- h-TiAl2, (001) plane strained biaxially by -1.2%: DFT (PBE) (remark: without LO-TO splitting) highest-frequency Γ mode without LO–TO splitting 356 cm-1
- IrCu3 [Cmmm]: PET-OMat-S (machine-learned potential) mean atomic volume 13 A^3/atom
- orthorhombic NiGe: DFT (PBE) DOS near E_F (about ±0.2 eV) 0.303 states/eV per atom
- CuPS2 [No. 62]: PBE+D3(BJ) (remark: doubtful: the gap is so narrow that the bands may be inverted) conduction-band effective mass 0.38 m₀
- Ge3SiC2 [No. 156]: WC theoretical band gap 0.0 eV
- α-quartz SiO2, (0001) plane strained biaxially by -1%: DFT (PBEsol) mean atomic volume 13 A^3/atom [observed: unstrained SiO2 (P3221): volume 12.56 Å³/atom (diffraction)]
- TaNbW2 intermetallic [No. 12]: BLYP theoretical band gap 0.0 eV
- Sn4S5Se3 [No. 8], Cm chemical order, 54% hetero-pairs: PET-OMAD-S (machine-learned potential) (remark: doubtful: it includes the strain energy of another functional's geometry) E − E(Cm order, 33% unlike pairs) -3.016 meV atom⁻¹
- In3AlSb3As [R3m]: DFT (PBE) volumetric mass density 5.101 g cm⁻³, average nearest-neighbor distance ⟨d_NN⟩ 2.678 Å, unit-cell parameter a 9.088 Å, lattice parameter c 11.08 Å, mean distance between the antimony site and the 4 closest atoms 2.814 Å
- Ca6PSbCl6 [No. 123]: DFT (PBE) lowest zone-center optical phonon frequency (negative if imaginary) 54.65 cm-1, average high-frequency dielectric constant 4.464, polarization-averaged long-wavelength refractive index 2.113
- Cd2Zn2S3Se [No. 156]: DFT (PBE) (remark: doubtful: it includes the strain energy of another functional's geometry) enthalpy of formation -0.7 eV atom⁻¹
- delafossite CuRhO2 [No. 166]: DFT (PBE) conduction-band effective mass 0.53 m₀
- CdHgZn3Te5 [Cm], +2% uniaxial strain along [001]: Stillinger-Weber (force field) strain energy 1.563 meV atom⁻¹, uniaxial tensile stress (negative in compression) 0.834 GPa
- Zn2SeTe [No. 160]: PET-MAD-S 1.6+D3(BJ) (machine-learned potential) compression modulus 55 GPa
- cubic BaZrO3 [Pm-3m], started as R3m: SevenNet-l3i5 (machine-learned potential) mean atomic volume 15 A^3/atom [observed: volume 14.73 Å³/atom (diffraction)]
- SnGe5N8 [No. 216], -1.6% uniaxial strain parallel to [001]: HSE06@PBE theoretical band gap 2.6 eV
- Ca2PI [No. 166]: PBE+D3 mean atomic volume 29 A^3/atom [observed: volume 29.75 Å³/atom (diffraction)]
- In5BN6 [No. 8]: GFN1-xTB (tight binding) lowest zone-center optical phonon frequency (negative if imaginary) -516.9 cm-1
- MnFePtNi intermetallic [No. 25], (001) plane strained biaxially by -1%: DFT (PBE) distance from manganese to the furthest atom in its first coordination sphere 2.842 Å, (001) out-of-plane strain 0.944 %
- Pb2ZnS2Se [No. 8]: GW (G0W0 from PBE) (remark: doubtful: the cell's symmetry or starting geometry may have kept it from a lower structure) theoretical E_g (direct) 0.979 eV
- Ni6AuCu2Sn3 intermetallic [No. 71]: MACE-MPA-0 (machine-learned potential) enthalpy of formation -0.1 eV atom⁻¹
- Ge3Si2C [Cm], +4.5% shear strain between [001] and [010]: PET-OMAD-S (machine-learned potential) (remark: doubtful: the cells may differ in a second way, such as a distortion that only some of them made, so their differences needn't come from the stated change) strain energy 4.875 meV atom⁻¹
- Hg3S2Te [No. 156]: DFT (PBEsol) mean atomic volume 28 A^3/atom
- hafnium telluride (HfTe2), nanosheet, biaxial in-plane strain ε = +3%: PET-OMat-S (machine-learned potential) (remark: without LO-TO splitting) highest-frequency Γ mode without LO–TO splitting 160 cm-1